{"formula": "grossite Al₄CaO₇", "xc": "HSE06", "volume [Å³/atom]": 12.4, "expt.": "volume = 12.32 Å³/atom (diffraction)"}
{"formula": "ordered PbSe₀.₅Te₀.₅", "sg": "No. 129", "case": "+2.4% equibiaxial strain in (001)", "xc": "r2SCAN", "remark": "without LO-TO splitting", "highest zone-center phonon [cm-1]": 126}
{"formula": "Ga₂Al₃P₃Bi₂", "sg": "No. 44", "xc": "PET-OMAD-S (machine-learned potential)", "remark": "without LO-TO splitting", "highest zone-center phonon [cm-1]": 415}
{"formula": "Ba2CaO3", "sg": "Immm", "xc": "PBEsol", "volume [Å³/atom]": 18.2}
{"formula": "MgZnTe2", "sg": "P-4m2", "case": "-2.25% biaxial strain in the (001) plane", "xc": "LDA", "energy relative to the unstrained cell [meV/atom]": 5.468, "mean in-plane stress, positive in tension [GPa]": -1.330}
{"formula": "AuYSe₂", "sg": "No. 12", "xc": "LDA", "calculated smallest direct gap [eV]": 1.969}
{"formula": "KCsGeCl₆", "sg": "No. 216", "xc": "HSE06", "remark": "doubtful: it includes the strain energy of another functional's geometry", "energy of mixing from K2GeCl6 and Cs2GeCl6 in the I4/m structure [meV/atom]": 7.220}
{"formula": "PdHfMg", "sg": "No. 129", "xc": "BEEF-vdW", "calculated band gap [eV]": 0.00}
{"formula": "AuGeP", "sg": "No. 156", "xc": "HSE06", "density of states within about 0.2 eV of the Fermi level [states/eV per atom]": 0.290, "mean Fermi velocity [10⁵ m/s]": 11.48, "shear modulus (Hill average) [GPa]": 23.62, "Young's modulus (Hill average) [GPa]": 65.79, "elastic constant C11 [GPa]": 145.9, "elastic constant C12 [GPa]": 75.88}
{"formula": "Ga₂MgSiN₄", "sg": "No. 121", "xc": "r2SCAN", "elastic constant C33 [GPa]": 249.6, "elastic constant C44 [GPa]": 170.4, "Poisson's ratio (Hill average)": 0.259, "longitudinal speed of sound in a polycrystal [km/s]": 8.564, "transverse speed of sound in a polycrystal [km/s]": 4.881, "elastic Debye temperature [K]": 727.0}
{"formula": "Co₃RuY₂", "sg": "No. 166", "case": "at the lattice parameters of Sc₂RuCo₃", "xc": "r2SCAN", "mean distance to the nearest neighbour [Å]": 2.623, "mean distance from the Y site to its 16 nearest neighbours [Å]": 2.948}
{"formula": "Ni3Zn3Ga", "sg": "R-3m", "xc": "r2SCAN", "resistivity at 300 K [μΩ cm]": 15.5}
{"formula": "MoWSiN", "sg": "No. 25", "xc": "r2SCAN+D3(BJ)-ATM", "formation energy [eV/atom]": -0.15}
{"formula": "ScCdAlO4", "sg": "R3m", "xc": "r2SCAN", "electron effective mass [m_e]": 0.50}
{"formula": "Ag₂GeS₂Te", "sg": "No. 44", "xc": "LDA", "remark": "doubtful: it includes the strain energy of another functional's geometry", "formation energy [eV/atom]": -0.17}
{"formula": "ZnBeMgTe₃", "sg": "No. 156", "xc": "PET-MAD-S 1.6 (machine-learned potential)", "bulk modulus [GPa]": 44}
{"formula": "Zr2Cd3", "sg": "P4/nmm", "xc": "PBEsol", "remark": "doubtful", "density of states within about 0.2 eV of the Fermi level [states/eV per atom]": 0.677}
{"formula": "LuLa₃N₂Se₂F₂", "sg": "No. 8", "xc": "r2SCAN", "hole mass (harmonic mean over directions) [m_e]": 2.258, "highest zone-centre vibration of the computed cell [cm⁻¹]": 534.0, "energy of mixing from La2NSeF and Lu2NSeF in the C2/m structure [meV/atom]": 54.22}
{"formula": "BiBaAsB₂O₇", "sg": "No. 146", "xc": "r2SCAN+D3(BJ)-ATM", "electron effective mass [m_e]": 0.72}
{"formula": "Mg₃GeN₃", "sg": "No. 148", "xc": "PBEsol", "formation energy [eV/atom]": -0.60}
{"formula": "Rb4Au4SeS3", "sg": "Imm2", "xc": "r2SCAN50", "remark": "doubtful: it includes the strain energy of another functional's geometry", "energy of mixing from RbAuS and RbAuSe in the Cmcm structure [meV/atom]": 1.418}
{"formula": "tetradymite (Bi₂Te₂S)", "case": "-1% strain applied along the [112̄0] axis", "xc": "r2SCAN+rVV10", "energy relative to the unstrained cell [meV/atom]": 0.631, "uniaxial stress, positive in tension [GPa]": -0.629}
{"formula": "IrAlCu2", "sg": "P4mm", "xc": "LDA", "density of states within about 0.2 eV of the Fermi level [states/eV per atom]": 0.292, "mean Fermi velocity [10⁵ m/s]": 6.275}
{"formula": "GaPdMg₄", "sg": "No. 97", "xc": "PET-OMat-S (machine-learned potential)", "formation energy [eV/atom]": -0.36}